Computed values

Q: What does optB86b-vdW give for CoPt3 intermetallic in No. 221?
A: The aggregate shear modulus is 97.6 GPa, the polycrystalline elastic modulus E is 256 GPa, the ν_iso is 0.312, the C11 is 320 GPa, the C12 is 180 GPa and the C13 is 180 GPa.
As measured, it has a C11 of 297 GPa (L12 ordered (Cu3Au type), single crystal, 300 K, inelastic neutron scattering).

Task: estimate the HSE06+D3 result for zirconium dodecaboride in No. 225.
Answer: aggregate shear modulus 229 GPa, polycrystalline elastic modulus E 528 GPa, ν_iso 0.155, C11 477 GPa, C12 144 GPa and C13 144 GPa
Experimentally, ZrB12 (Fm-3m) has a C11 of 443 GPa (low-temperature measurement) and a C12 of 129 GPa (low-temperature measurement).

Task: estimate the PBE0 result for potassium lead chloride in No. 14 (remark: it relaxed far from the starting structure).
Answer: aggregate shear modulus 10.4 GPa, polycrystalline elastic modulus E 26.1 GPa, ν_iso 0.260, C11 37.1 GPa, C12 11.3 GPa and C13 15.9 GPa
When it is measured, the shear modulus is 11.1 GPa (monoclinic, G55 component) and the Young's modulus is 29.9 GPa (E1, approximate).

Q: What does BEEF-vdW give for MgCr2O4 in Cmcm?
A: The aggregate shear modulus is 90.9 GPa, the polycrystalline elastic modulus E is 233 GPa, the ν_iso is 0.280, the C11 is 337 GPa, the C12 is 108 GPa and the C13 is 70.1 GPa.

Q: What does LAK give for cubic perovskite BTO?
A: The aggregate shear modulus is 116 GPa, the polycrystalline elastic modulus E is 286 GPa, the ν_iso is 0.229, the C11 is 303 GPa, the C12 is 113 GPa and the C13 is 113 GPa.
When BaTiO3 (Pm-3m) is measured, the Young's modulus is 120 GPa (cubic, ceramic, above Tc), the C11 is 214 GPa (cubic) and the C12 is 140 GPa (cubic). When BaTiO3 (P4mm) is measured, the shear modulus is 38 GPa (ceramic, 298 K, about 99% dense, ultrasonic) and the Poisson's ratio is 0.3 (ceramic, approximate value).

Q: What does PBE+D3 give for erbium in No. 194?
A: The aggregate shear modulus is 31.3 GPa, the polycrystalline elastic modulus E is 76.5 GPa, the ν_iso is 0.223, the C11 is 87.3 GPa, the C12 is 25.5 GPa and the C13 is 23.8 GPa.
Measurements on it find a shear modulus of 28.3 GPa (hexagonal), a Young's modulus of 73.1 GPa (polycrystal, 298 K), a Poisson's ratio of 0.238 (derived from other measured elastic data), a C11 of 86.34 GPa (hexagonal, single crystal, 298 K), a C12 of 30.5 GPa (hcp, single crystal, 298 K, adiabatic) and a C13 of 22.6 GPa (hexagonal, single crystal, 298 K).

Task: estimate the DFT-LDA result for TiFe intermetallic in No. 221.
Answer: aggregate shear modulus 103 GPa, polycrystalline elastic modulus E 268 GPa, ν_iso 0.304, C11 442 GPa, C12 120 GPa and C13 120 GPa
As measured, it has a C11 of 310 GPa (B2 (CsCl type), ultrasonic resonance and velocity) and a C12 of 86 GPa (B2 (CsCl type), ultrasonic resonance and velocity).

Task: estimate the DFT-LDA result for filled skutterudite CeRu4Sb12.
Answer: aggregate shear modulus 63.7 GPa, polycrystalline elastic modulus E 161 GPa, ν_iso 0.263, C11 230 GPa, C12 54.6 GPa and C13 54.6 GPa
In experiments on it, the C11 is 155 GPa (filled skutterudite, single crystal, 4.2 K, ultrasonic phase comparison).

Q: What does optB86b-vdW give for alpha-boron suboxide?
A: The aggregate shear modulus is 205 GPa, the polycrystalline elastic modulus E is 473 GPa, the ν_iso is 0.154, the C11 is 581 GPa, the C12 is 124 GPa and the C13 is 51.7 GPa.
When it is measured, the shear modulus is 204 GPa (isotropic average) and the Young's modulus is 470 GPa (ceramic, 298 K, with <1% boron, extrapolated to zero porosity).

Q: What does r²SCAN+D4 give for rutile cobalt fluoride?
A: The aggregate shear modulus is 34.6 GPa, the polycrystalline elastic modulus E is 94.8 GPa, the ν_iso is 0.369, the C11 is 132 GPa, the C12 is 115 GPa and the C13 is 98.9 GPa.
In experiments on CoF2 (P42/mnm), the shear modulus is 39.22 GPa (rutile, 298 K, Hill average from single-crystal elastic constants, resonance) and the Poisson's ratio is 0.347 (rutile, 298 K, Hill average from single-crystal elastic constants, ultrasonic pulse).

Task: estimate the PBE+D3 result for Bi2Ga4O9 in Pbam.
Answer: aggregate shear modulus 51.1 GPa, polycrystalline elastic modulus E 129 GPa, ν_iso 0.263, C11 122 GPa, C12 66.8 GPa and C13 53.2 GPa

Task: estimate the LAK result for CuAs2O4 in P42/mbc.
Answer: aggregate shear modulus 20.0 GPa, polycrystalline elastic modulus E 51.1 GPa, ν_iso 0.280, C11 43.1 GPa, C12 28.5 GPa and C13 21.5 GPa

Task: estimate the rVV10 result for C49 zirconium disilicide.
Answer: aggregate shear modulus 91.5 GPa, polycrystalline elastic modulus E 219 GPa, ν_iso 0.197, C11 224 GPa, C12 72.4 GPa and C13 81.1 GPa
Experiment gives it a Young's modulus of 268 GPa (293 K) and a Poisson's ratio of 0.22.

Task: estimate the r²SCAN0 result for chromium(III) oxide in No. 167.
Answer: aggregate shear modulus 136 GPa, polycrystalline elastic modulus E 345 GPa, ν_iso 0.273, C11 412 GPa, C12 168 GPa and C13 182 GPa
Measurements on Cr2O3 (R-3c) find a shear modulus of 123.2 GPa (eskolaite, single crystal, 298 K, isotropic average), a Young's modulus of 283 GPa (bulk oxide), a Poisson's ratio of 0.266 (isotropic average of measured elastic constants), a C11 of 374 GPa (single crystal), a C12 of 148 GPa (eskolaite, 298 K) and a C13 of 175 GPa (single crystal).

Q: What does HSE06+D3 give for gadolinium aluminate perovskite in No. 62?
A: The aggregate shear modulus is 131 GPa, the polycrystalline elastic modulus E is 327 GPa, the ν_iso is 0.245, the C11 is 321 GPa, the C12 is 125 GPa and the C13 is 130 GPa.
In experiments on it, the shear modulus is 120 GPa (perovskite, isotropic aggregate value).

Q: What does B3LYP give for ReO3-type scandium fluoride?
A: The aggregate shear modulus is 43.2 GPa, the polycrystalline elastic modulus E is 113 GPa, the ν_iso is 0.301, the C11 is 245 GPa, the C12 is 19.1 GPa and the C13 is 19.1 GPa.

Task: estimate the GGA-PBEsol result for orthorhombic samarium aluminate.
Answer: aggregate shear modulus 117 GPa, polycrystalline elastic modulus E 291 GPa, ν_iso 0.248, C11 289 GPa, C12 107 GPa and C13 120 GPa
Experimentally, SmAlO3 (Pnma) has a shear modulus of 123 GPa (perovskite, isotropic aggregate).

Q: What does RPBE give for B1 rubidium iodide?
A: The aggregate shear modulus is 4.08 GPa, the polycrystalline elastic modulus E is 10.3 GPa, the ν_iso is 0.261, the C11 is 15.1 GPa, the C12 is 3.2 GPa and the C13 is 3.2 GPa.
When it is measured, the shear modulus is 4.99 GPa (rock salt, 295 K, Hill average of measured single-crystal constants, ultrasonic pulse), the Young's modulus is 13 GPa (polycrystal, 298 K), the Poisson's ratio is 0.303 (isotropic average of measured elastic constants), the C11 is 25.6 GPa (rock-salt, single crystal, 300 K) and the C12 is 3.75 GPa (rock salt, single crystal).

Task: estimate the HSE06+D3 result for calcium fluoride in No. 225.
Answer: aggregate shear modulus 44.4 GPa, polycrystalline elastic modulus E 114 GPa, ν_iso 0.287, C11 173 GPa, C12 47.4 GPa and C13 47.4 GPa
In experiments on it, the shear modulus is 42.74 GPa (fluorite, 298 K, Hill average of single-crystal constants, pulse ultrasonic), the Young's modulus is 98.6 GPa (polycrystal, hot-pressed), the Poisson's ratio is 0.28 (single crystal, typical value), the C11 is 165.8 GPa (single crystal, 273.1 K) and the C12 is 46 GPa (cubic, single crystal, 298 K).

Task: estimate the vdW-DF-cx result for hcp Mg in P63/mmc.
Answer: aggregate shear modulus 18.1 GPa, polycrystalline elastic modulus E 46.4 GPa, ν_iso 0.280, C11 60.3 GPa, C12 27.1 GPa and C13 19.8 GPa
Measurements on Mg (P63/mmc) find a shear modulus of 17 GPa (298 K, annealed), a Young's modulus of 44.8 GPa (cast), a Poisson's ratio of 0.29 (>99% pure), a C11 of 59 GPa (hcp, 298 K), a C12 of 26.2 GPa (experimental value quoted from the AIP Handbook) and a C13 of 21.7 GPa (hexagonal, single crystal, 293 K, ultrasonic).

Task: estimate the PBE0 result for Bi2Ge3O9 in P63/m.
Answer: aggregate shear modulus 32.2 GPa, polycrystalline elastic modulus E 75.7 GPa, ν_iso 0.177, C11 96.9 GPa, C12 7.9 GPa and C13 20.5 GPa

Q: What does revPBE give for LiSAF (LiSAF)?
A: The aggregate shear modulus is 27.6 GPa, the polycrystalline elastic modulus E is 70.4 GPa, the ν_iso is 0.274, the C11 is 87.3 GPa, the C12 is 30.5 GPa and the C13 is 36.2 GPa.
When LiSrAlF6 (P-31c) is measured, the Young's modulus is 109 GPa (trigonal, 300 K).

Task: estimate the SCAN result for wurtzite copper hydride.
Answer: aggregate shear modulus 37.9 GPa, polycrystalline elastic modulus E 103 GPa, ν_iso 0.358, C11 173 GPa, C12 97.9 GPa and C13 94.2 GPa

Q: What does OFR2 give for dinickel silicide in No. 62?
A: The aggregate shear modulus is 68.5 GPa, the polycrystalline elastic modulus E is 186 GPa, the ν_iso is 0.356, the C11 is 245 GPa, the C12 is 165 GPa and the C13 is 160 GPa.
When Ni2Si (Pnma) is measured, the Young's modulus is 160.88 GPa.

Q: What does r²SCAN+rVV10 give for bismuth-I?
A: The aggregate shear modulus is 17.2 GPa, the polycrystalline elastic modulus E is 44.3 GPa, the ν_iso is 0.288, the C11 is 80.5 GPa, the C12 is 25.3 GPa and the C13 is 24.0 GPa.
Experimentally, it has a shear modulus of 12 GPa, a Young's modulus of 31.7 GPa (in tension), a Poisson's ratio of 0.33 (polycrystal, 295 K), a C11 of 63.7 GPa (trigonal, single crystal, 298 K, adiabatic), a C12 of 24.7 GPa (single crystal, 300 K) and a C13 of 25.4 GPa (4.2 K, ultrasonic pulse echo).

Task: estimate the RPBE result for C15 CaAl2 in No. 227.
Answer: aggregate shear modulus 38.3 GPa, polycrystalline elastic modulus E 92.5 GPa, ν_iso 0.208, C11 105 GPa, C12 26.8 GPa and C13 26.8 GPa
Experimentally, it has a Young's modulus of 85.5 GPa (nanoindentation) and a C11 of 97 GPa.

Q: What does revTPSS give for Nb2CAs MAX phase in No. 194?
A: The aggregate shear modulus is 129 GPa, the polycrystalline elastic modulus E is 323 GPa, the ν_iso is 0.253, the C11 is 348 GPa, the C12 is 114 GPa and the C13 is 173 GPa.

Q: What does GGA-PBE give for tungsten?
A: The aggregate shear modulus is 150 GPa, the polycrystalline elastic modulus E is 387 GPa, the ν_iso is 0.289, the C11 is 520 GPa, the C12 is 198 GPa and the C13 is 198 GPa.
Measurements on it find a shear modulus of 148 GPa (polycrystal, 293 K), a Young's modulus of 400 GPa (wire), a Poisson's ratio of 0.28 (bulk), a C11 of 512.6 GPa (single crystal, 293 K, ultrasonic) and a C12 of 198 GPa (bcc, single crystal, 298 K).

Q: What does revPBE give for rocksalt lanthanum monotelluride?
A: The aggregate shear modulus is 20.4 GPa, the polycrystalline elastic modulus E is 54.2 GPa, the ν_iso is 0.325, the C11 is 129 GPa, the C12 is 13.2 GPa and the C13 is 13.2 GPa.

Q: What does optB86b-vdW give for rocksalt cesium hydride in No. 225?
A: The aggregate shear modulus is 7.48 GPa, the polycrystalline elastic modulus E is 18.2 GPa, the ν_iso is 0.217, the C11 is 28.5 GPa, the C12 is 1.8 GPa and the C13 is 1.8 GPa.

Q: What does revTPSS give for palmierite-type strontium phosphate?
A: The aggregate shear modulus is 48.4 GPa, the polycrystalline elastic modulus E is 123 GPa, the ν_iso is 0.273, the C11 is 152 GPa, the C12 is 59.9 GPa and the C13 is 50.8 GPa.

Q: What does revTPSS give for rutile germania in No. 136?
A: The aggregate shear modulus is 134 GPa, the polycrystalline elastic modulus E is 338 GPa, the ν_iso is 0.260, the C11 is 297 GPa, the C12 is 179 GPa and the C13 is 171 GPa.
In the lab, it shows a shear modulus of 150.9 GPa (rutile, 293 K, Hill average of single-crystal elastic constants, ultrasonic pulse), a Young's modulus of 378 GPa (tetragonal), a Poisson's ratio of 0.26 (tetragonal, isotropic average), a C11 of 337.2 GPa (single crystal, ultrasonics), a C12 of 188.2 GPa (single crystal, ultrasonics) and a C13 of 187.4 GPa (single crystal, ultrasonics).